Calculated properties

the Bethe-Salpeter equation (on r2SCAN's bands) gives Tl2ThF6 [P-62m] a lowest singlet exciton binding energy from the Bethe–Salpeter equation of 0.786 eV, an energy separation from S1 to the first bright excitonic state of 0.000 meV, a total oscillator strength per unit volume of the lowest-energy bright exciton of 2.88 per nm³, a f_osc (first bright exciton, optimal polarization) of 8.7 per nm³ and a singlet–triplet energy gap ΔEST of 643.5 meV.
GW (G0W0 from r2SCAN) predicts that MgF2·4H2O [P21/c] has a calculated energy band gap of 10.17 eV.
r2SCAN+U predicts that Cs3V2Br9 [P63/mmc] has a volume of 34.5 Å3/atom.
r²SCAN predicts that NO2 [R3m] has a volume of 13.2 Å3/atom. When NO2 (P21/c) is measured, the volume is 13.54 Å³/atom (228 K, diffraction).